Computed values

| Crystal | Space group | Case | Theory | Remark | Result | experiment |
|---|---|---|---|---|---|---|
| BaPbRu2O6 | P42/mcm | - | PBEsol | - | formation enthalpy -1.41 eV atom⁻¹ | - |
| Cu | Fm-3m | +3% biaxial strain in the (110) plane | PBE | doubtful | strain energy 14.60 meV per atom | - |
| tetragonal Fe4Co3Ni | P4/mmm | - | PET-OMat-S (machine-learned potential) | - | formation enthalpy -0.02 eV atom⁻¹ | - |
| Cs2PbGeI6 | P4/mmm | - | PBE | - | electron effective mass m* 0.18 m0 | - |
| monoclinic Al4PAs2Sb | Cm | - | PBEsol | - | ρ_calc 3.590 g cm⁻³; average nearest-neighbor distance 2.443 angstrom; a 13.48 angstrom; length of lattice vector b 4.066 angstrom; unit cell dimension c 7.037 angstrom; angle β between the conventional lattice vectors a and c 100.1 degrees | - |
| monoclinic PtPdSi2 | P21 | - | PBEsol | doubtful: it relaxed to a cell whose proportions differ from the given one's by over 8% | near-Fermi-level density of states (DOS, window half-width ≈ 0.2 eV) 0.246 states/eV per atom | - |
| trigonal ScGe2SbTe5 | P3m1 | - | rev-vdW-DF2 | - | mean atomic volume 29.1 Å3/atom | - |
| MnFe2CoNi8 | P4/mmm | -3% uniaxial strain along [001] | PBE | - | avg. transverse strain εT 1.178 % | - |
| trigonal PbSiCSn | P3m1 | at a pressure of 4 GPa | rev-vdW-DF2 | - | near-Fermi-level density of states (DOS, window half-width ≈ 0.4 eV) 0.344 states/eV per atom | - |
| zirconium disulfide | - | 2D slab, keeping the SnS2 lattice | HSE06@PBE | - | computed band-gap energy 2.09 eV | - |
| BaSnS2 | P21/c | - | r2SCAN | - | mean atomic volume 29.7 Å3/atom | volume = 28.57 Å³/atom (diffraction) |
| monoclinic Sc2BN3 | C2/m | - | LDA | - | mean atomic volume 9.9 Å3/atom | - |
| rhombohedral MgZnSn2O6 | R3 | (0001) in-plane biaxial strain of +1.2% | rigid-ion Morse (force field) | - | strain energy 3.443 meV per atom; mean in-plane stress (negative in compression) 4.002 GPa | - |
| orthorhombic ScCrH2 | Pmmm | - | PBE | - | near-Fermi-level density of states (DOS, window half-width ≈ 0.2 eV) 0.411 states/eV per atom; avg. Fermi velocity vF 3.305 10⁵ m/s; spin polarization near EF -14.11 %; maximum site-projected spin moment 2.396 μ_B | - |
| tetragonal CdAlGaS4 | I-4 | (110) in-plane biaxial strain of -2% | rev-vdW-DF2 | - | mean atomic volume 22.1 Å3/atom | - |
| GeO2 | I41/amd | on the lattice of TiO2 | GLLB-SC | - | computed band-gap energy 3.50 eV | unstrained GeO2 (rutile, P42/mnm): band gap = 4.68 eV (10 K, optical absorption) |